Within r²SCAN, Au2Nb in Cmcm, orthorhombic is found to have a formation energy per atom of -0.1 eV/atom.
Ca at the Sr position (CaSr) in cubic double perovskite AlO6Sr2Ta (on 1 of 8 sublattice sites) was studied in GW (G0W0 from r2SCAN), where its calculated largest energy gap near the Fermi level equals 5.684 eV and its calculated energy gap between occupied and unoccupied states equals 5.684 eV.
Within r²SCAN, the ordered InP0.25As0.75(110) surface in Pmn2_1, orthorhombic (d_slab = 8.3 Å) is found to have an ionization potential of 5.1 eV.
Ru at the Hf position (RuHf) in 1T-HfTe2 (on 1 of 9 sublattice sites) was studied in HSE06, where its near-Fermi-level density of states (DOS, window half-width ≈ 0.4 eV) equals 0.246 states/eV per atom.
Within HSE12s, Cu at the Au position (CuAu) (next to 7 Al) in Al6Au3Co in P3m1, trigonal (on 1 of 12 sublattice sites) is found to have a near-Fermi-level density of states (DOS, window half-width ≈ 0.4 eV) of 0.172 states/eV per atom.
the NiPt2(100) surface in I4/mmm, tetragonal (d_slab = 6.8 Å) was studied in r²SCAN, where its near-Fermi-level density of states (DOS, window half-width ≈ 0.2 eV) equals 0.933 states/eV per atom, its spin polarization around the Fermi energy equals -41.52 % and its maximum site-projected spin moment equals 1.219 Bohr magnetons.
Within r2SCAN+D3(BJ)-ATM+SOC, an atomically thin sheet of S2SnZn in Cm, monoclinic (1-layer-thick film) is found to have a formation energy per atom of -0.5 eV/atom.
Co2GeMn in P4/mmm, tetragonal was studied in GGA-PBEsol, where its near-Fermi-level density of states (DOS, window half-width ≈ 0.4 eV) equals 0.478 states/eV per atom, its spin polarization around the Fermi energy equals 48.45 % and its maximum site-projected spin moment equals 2.969 Bohr magnetons. In the lab, Co2GeMn (Fm-3m) shows an ordered moment of 3.25 μB (for Mn, XMCD).
Within r²SCAN, AlBInLaRu2 in P4mm, tetragonal is found to have a near-Fermi-level density of states (DOS, window half-width ≈ 0.4 eV) of 0.369 states/eV per atom and an E_mix (ref. LaRu2Al2B and LaRu2In2B, both P4/mmm) of -23.47 meV atom⁻¹.
The (110) surface of NbNiSn in F-43m (12.6 Å film) was studied in GGA-PBEsol, where its near-Fermi-level density of states (DOS, window half-width ≈ 0.2 eV) equals 0.664 states/eV per atom.
Within r2SCAN-L, Cu3MgO4 in Pm-3m, cubic is found to have a formation energy per atom of -1.2 eV/atom.
Neutral Li in an interstitial position (Li(i)) in B2BeC2 in Pmmn, orthorhombic (vs. pure elements, 40 atoms/cell) was studied in PET-OMat-S (machine-learned potential), where its formation energy E_f equals -0.4 eV.
Within mBEEF, the Mo5Ta3(100) surface in I4/mmm, tetragonal (d_slab = 11.2 Å) (remark: doubtful: it includes the strain energy of another functional's geometry) is found to have a specific surface energy of 2.9 J/m².
Within BLYP, the CaRuSn(100) surface in P4/nmm, tetragonal (d_slab = 6.8 Å) (remark: doubtful: it includes the strain energy of another functional's geometry) is found to have a specific surface energy of 0.8 J/m².
Within HSE06, the AgIn2Ni2(0001) surface in P-3m1, trigonal (d_slab = 10.4 Å) is found to have a calculated VBM–CBM gap of 0.0 eV.
A neutral Sb monovacancy (VSb) in MgNi9Sb2 in P4/mmm, tetragonal (vs. pure elements, 48 atoms/cell) was studied in GGA-PBEsol, where its formation energy E_f equals 3.3 eV.
A neutral Hf monovacancy (VHf) (site 3 of 3) in CHf3N4Zr2 in R3m, rhombohedral (calculated in a cell of 30 atoms) was studied in GGA-PBEsol, where its near-Fermi-level density of states (DOS, window half-width ≈ 0.4 eV) equals 0.222 states/eV per atom.
Within DD-r2SCANH, Ag at the Pt position (AgPt) in Cs2H4Pt in P4_2/mnm, tetragonal (on 1 of 4 sublattice sites) (remark: doubtful) is found to have a calculated largest energy gap near the Fermi level of 2.606 eV.
Within GGA-PBEsol, Ru substituting for Fe in FeMnAl2 in P4/mmm (1 in 8) is found to have a near-Fermi-level density of states (DOS, window half-width ≈ 0.4 eV) of 0.860 states/eV per atom, a spin polarization around the Fermi energy of -46.92 %, a total spin moment m_s of the cell of 19.55 Bohr magnetons and a maximum site-projected spin moment of 2.274 Bohr magnetons.
the AlGa2Mg3(010) surface in Ibam, orthorhombic (d_slab = 7.1 Å) was studied in GGA-PBEsol, where its near-Fermi-level density of states (DOS, window half-width ≈ 0.2 eV) equals 0.428 states/eV per atom.
Within HSE06, the CaCs2I4(100) surface in I4/mmm, tetragonal (d_slab = 9.1 Å) is found to have an ionization potential of 5.9 eV.
Within r²SCAN, FeCo3Pd2 in P-3m1 is found to have a near-Fermi-level density of states (DOS, window half-width ≈ 0.2 eV) of 0.773 states/eV per atom, a spin polarization around the Fermi energy of -65.02 %, a Hill-averaged shear modulus G_H of 59.93 GPa, a polycrystalline Young's modulus (Hill) of 162.4 GPa, an elastic tensor component C11 of 296.5 GPa and an elastic tensor component C12 of 142.9 GPa.
Cl at the As position (ClAs) in chalcopyrite As2CdSi in I-42d, tetragonal (on 1 of 16 sublattice sites) was studied in HSE06, where its energy of substitution equals 0.7 eV.
the Co4Fe3Ge2(0001) surface in P-3m1, trigonal (d_slab = 22.1 Å) was studied in r²SCAN, where its specific surface energy equals 2.3 J/m².